Q: What does Boltzmann equation in the hybrid HSE06 give for CrSbO4 (chromium antimonate) in Cmmm, orthorhombic (temperature: 300)?
A: The average phonon linewidth-to-frequency ratio at 300 K from the Boltzmann transport equation with HSE06 is 0.60 % and the relative coherence contribution to the lattice thermal conductivity at 300 K (BTE, HSE06) is 0.00 %.

Task: estimate the the bands' velocities (r2SCAN, with PBEsol's spin-orbit correction) result for HfVIr in Cmcm, orthorhombic (spin-orbit: if heavy).
Answer: plasma energy ħω_p calculated with r2SCAN, including any SOC shift 2.33 eV

Q: What does r2SCAN give for Sr4GaSi3 in Amm2, orthorhombic (spin-orbit: if heavy)?
A: The logarithmic average phonon frequency ω_log in r2SCAN, including any spin-orbit correction is 17.9 meV and the electron–phonon coupling constant times mean square phonon energy (r2SCAN, including any spin–orbit correction) is 79 meV².

Q: What does HSE06 give for Sr2Bi2S5 in P-3m1?
A: The calculated direct band gap is 1.67 eV.

Q: What does r2SCAN+rVV10 give for gamma-copper monoiodide in F-43m, cubic?
A: The mean atomic volume is 26.7 A^3/atom.
As measured, CuI (F-43m) has a volume of 27.74 Å³/atom (diffraction).

Task: estimate the Boltzmann equation in r2SCAN+rVV10 result for Cu2HgSiS4 in I-42m.
Answer: off-diagonal share of the phonon thermal conductivity at 300 K (r2SCAN including dispersion interactions) 9.24 %, κ_ph anisotropy ratio (max/min, 300 K, r2SCAN-BTE) 1.97, 300 K lattice thermal conductivity (LTC) in the lowest-κ direction from r2SCAN Boltzmann transport calculations 0.94 W/(m·K), mode-averaged phonon linewidth normalized by frequency at 300 K in r2SCAN with van der Waals corrections 4.0 % and mean κ_lat at T = 300 K obtained by solving the phonon Boltzmann equation with r2SCAN force constants 1.55 W/(m·K)

Q: What does r2SCAN+U give for K2LiCuF6 in Fm-3m, cubic (remark: without scattering by spins)?
A: The r2SCAN+U phonon thermal conductivity in the a direction at 300 K from Boltzmann transport theory is 2.31 W/(m·K), the κ_lat,b (300 K, BTE, r²SCAN+U) is 2.31 W/(m·K), the lattice thermal conductivity along the c axis at 300 K (BTE, r2SCAN+U) is 2.31 W/(m·K), the largest principal value of the r2SCAN+U BTE lattice thermal conductivity tensor at 300 K is 2.31 W/(m·K) and the orientation-averaged κ_ph at 300 K with all elements monoisotopic (Boltzmann transport, r2SCAN with a Hubbard U correction) is 2.32 W/(m·K).

Task: estimate the r2SCANh result for BaGa2GeS6 (BGGS) in P1, triclinic.
Answer: calculated direct band gap 3.95 eV, calculated E_g^SOC 3.84 eV, crystal density 3.82 g/cm3 and decomposition energy ΔE_d (compound minus competing phases) -8 meV per atom
When BaGa2GeS6 (trigonal, R3) is measured, the band gap is 3.26 eV and the density is 3.89 g/cm³ (calculated from lattice parameters, X-ray).

Q: What does HSE06+D3 give for ordered ZnTe0.5Se0.5 in R3m, rhombohedral?
A: The formation enthalpy is -0.65 eV/atom.

Task: estimate the r2SCAN result for TaMo2B2 in P4/mbm, tetragonal.
Answer: formation enthalpy -0.50 eV/atom

Q: What does r2SCAN give for Sc2Ni2Sn in P4/mbm, tetragonal?
A: The rms group velocity of electrons at the Fermi energy is 4.18 10⁵ m/s.

Q: What does Boltzmann equation in r2SCAN give for InAl2N3 in Cmc21, orthorhombic?
A: The relative coherence contribution to the lattice thermal conductivity at 300 K (BTE, r2SCAN) is 0.00 %, the κ_ph anisotropy ratio (max/min, 300 K, r2SCAN-BTE) is 1.07, the 300 K lattice thermal conductivity (LTC) in the lowest-κ direction from r2SCAN Boltzmann transport calculations is 60.91 W/(m·K), the mean fractional phonon linewidth ⟨Γ/ω⟩ at T = 300 K from r²SCAN is 0.4 % and the mean κ_lat at T = 300 K obtained by solving the phonon Boltzmann equation with r2SCAN force constants is 63.72 W/(m·K).

Q: What does r2SCAN give for YZrB4 in P6/mmm, hexagonal?
A: The shear modulus G is 201 GPa and the modulus of elasticity is 453 GPa.

Task: estimate the r2SCAN with independent particles and G0W0's gap, at long wavelengths result for GeNb2O6 in C2/c, monoclinic.
Answer: long-wavelength birefringence in the independent-particle approximation 0.175 and static refractive index in the independent-particle approximation 2.32

Task: estimate the PBEsol result for VPd in P4/mmm, tetragonal.
Answer: magnetic moment 0.00 μ_B/atom

Q: What does r2SCAN+rVV10 give for the (001) CaTi4O9 surface in P4/n, tetragonal?
A: The VBM depth below vacuum is 6.51 eV.

Q: What does r2SCAN+rVV10, from the Fermi surface give for MoPd2 in Immm, orthorhombic?
A: The direction-averaged plasma frequency is 5.71 eV.

Task: estimate the r2SCAN+rVV10 result for patronite VS4 in C2/c (remark: without scattering by spins).
Answer: κ_L along a at 300 K (BTE, r2SCAN) 13.41 W/(m·K), phonon thermal conductivity along b at 300 K from r²SCAN Boltzmann transport calculations 1.04 W/(m·K), lattice thermal conductivity κ_L in the c direction at 300 K from the phonon BTE with the r2SCAN functional 1.73 W/(m·K), lattice contribution to the thermal conductivity at 300 K (directional average, single isotope per element, r2SCAN + BTE) 6.79 W/(m·K) and max. principal κ_L (300 K, BTE, r2SCAN) 18.07 W/(m·K)

Q: What does r2SCAN give for the (0001) Rb2Sc2In2O7 surface in P-31m, trigonal?
A: The surface energy is 0.81 J m-2.

Q: What does DD-r2SCANH with spin-orbit coupling give for imiterite Ag2HgS2?
A: The DD-r2SCANH minimum direct gap minus fundamental gap is 0.00 eV.

Q: What does r2SCAN give for Zr6ZnSn in Pm-3, cubic?
A: The K_0 is 102 GPa.

Q: What does HSE06 give for 3R-silver gallate?
A: The calculated direct band gap is 3.42 eV.
Experimentally, AgGaO2 (β, cristobalite structure, Pna21) has a band gap of 2.18 eV.

Q: What does r2SCAN give for Cu2MnTe3 in Imm2, orthorhombic?
A: The K_0 is 52 GPa.

Task: estimate the r2SCAN result for Cd2Ge2As3P in C2, monoclinic.
Answer: high-frequency dielectric constant ε_∞ (r2SCAN) 13.23

Task: estimate the r2SCAN with the coupling to phonons result for Nb5Al2C3 in R-3m, rhombohedral.
Answer: Sommerfeld coefficient γ (r2SCAN, SOC-corrected where applicable) 9.40 mJ/(mol K²)

Task: estimate the r2SCAN+rVV10 result for the (213) CdSiBi2 surface in I-42d, tetragonal.
Answer: surface energy 0.49 J m-2

Task: estimate the r2SCAN result for ordered In0.25Ga0.75Se in P63mc, hexagonal.
Answer: mean atomic volume 26.9 A^3/atom

Q: What does r2SCAN give for NaCuO in I4/mmm, tetragonal (temperature: 300, carriers: holes, doping: 19)?
A: The ratio of the maximum p-type power factor along the best axis to the worst-axis power factor at the same carrier concentration (AMSET, 300 K) is 3.7, the figure of merit zT at 300 K and optimal hole doping, using an assumed value of κ_l is 0.07, the deformation potential constant for holes is 0.8 eV, the clamped-ion permittivity ε_∞ used for AMSET transport calculations is 4.3, the static dielectric constant ε_s (AMSET input) is 6.4 and the polar phonon effective energy ħω_eff is 36 meV.

Q: What does r2SCAN give for CuAl3As2Se2 in P-4m2?
A: The κ_L along a at 300 K (BTE, r2SCAN) is 12.48 W/(m·K), the phonon thermal conductivity along b at 300 K from r²SCAN Boltzmann transport calculations is 12.48 W/(m·K), the lattice thermal conductivity κ_L in the c direction at 300 K from the phonon BTE with the r2SCAN functional is 5.92 W/(m·K), the MFP below which phonons contribute 50% of κ_lat at 300 K (r²SCAN, BTE) is 96.5 nm, the lattice contribution to the thermal conductivity at 300 K (directional average, single isotope per element, r2SCAN + BTE) is 10.44 W/(m·K) and the four-phonon (4ph) share of scattering among the phonons responsible for heat transport at 300 K from the Peierls–Boltzmann equation in r2SCAN is 15.4 %.

Task: estimate the HSE06 result for half-Heusler HfNiSn in F-43m (temperature: 300).
Answer: lattice thermal cond. κ_latt ∥ c (T = 300 K, HSE06, Boltzmann eq.) 18.84 W/(m·K)
In experiments on it, the thermal conductivity is 6.7 W/(m K) (300 K).

Q: What does PBEsol give for the (110) Sc2Ir6B surface in Fm-3m, cubic?
A: The work function φ is 4.63 eV.

Task: estimate the r2SCAN+rVV10 result for the (110) ZrNbO4 surface in C2/m, monoclinic.
Answer: surface energy 1.09 J m-2